When AlPtNb (space group #63) is calculated with r²SCAN, the highest magnetic moment on any atom is 0.46 Bohr magnetons, the μ_0M_s is 0.00 T, the abs((N_↑ − N_↓)/(N_↑ + N_↓)) at E_F is 0.00 % and the energy of the lowest non-ferromagnetic order relative to the ferromagnetic state is -17 meV per magnetic atom.

When Y7V8O24 (space group P1) is calculated with r²SCAN (remark: the magnetic order is undecided), the highest magnetic moment on any atom is 1.38 Bohr magnetons, the μ_0M_s is 0.03 T and the energy of the lowest non-ferromagnetic order relative to the ferromagnetic state is -3 meV per magnetic atom.

We ran r2SCAN+U on WAlO5 (space group #15) and found that its highest magnetic moment on any atom is 0.74 Bohr magnetons, its μ_0M_s is 0.00 T and its energy of the lowest non-ferromagnetic order relative to the ferromagnetic state is -2 meV per magnetic atom.

When Mn5Si3 (space group #193) is calculated with HSE (remark: the magnetic order is undecided), the highest magnetic moment on any atom is 3.72 Bohr magnetons, the μ_0M_s is 1.76 T and the energy of the lowest non-ferromagnetic order relative to the ferromagnetic state is 12 meV per magnetic atom.

We ran r²SCAN on Co4Ge5 (space group #116) and found that its highest magnetic moment on any atom is 0.65 Bohr magnetons, its μ_0M_s is 0.00 T and its abs((N_↑ − N_↓)/(N_↑ + N_↓)) at E_F is 14 %.

When FeTaO4 (space group I41md) is calculated with r2SCAN+U, the highest magnetic moment on any atom is 4.00 Bohr magnetons, the μ_0M_s is 0.00 T and the energy of the lowest non-ferromagnetic order relative to the ferromagnetic state is -86 meV per magnetic atom. As measured, FeTaO4 (P42/mnm) has an ordered moment of 2.96 μB (for Fe, 77 K).

When rosiaite-type CoGeTeO6 is calculated with r²SCAN, the highest magnetic moment on any atom is 2.63 Bohr magnetons, the μ_0M_s is 0.00 T and the energy of the lowest non-ferromagnetic order relative to the ferromagnetic state is -11 meV per magnetic atom.

When triiron silicide (Fe3Si) (space group #194) is calculated with r²SCAN, the highest magnetic moment on any atom is 2.51 Bohr magnetons, the μ_0M_s is 1.82 T, the abs((N_↑ − N_↓)/(N_↑ + N_↓)) at E_F is 17 % and the energy of the lowest non-ferromagnetic order relative to the ferromagnetic state is 51 meV per magnetic atom. In experiments on Fe3Si (Fm-3m), the ordered moment is 1.2 μB (for Fe) and the saturation magnetisation is 1.24 T.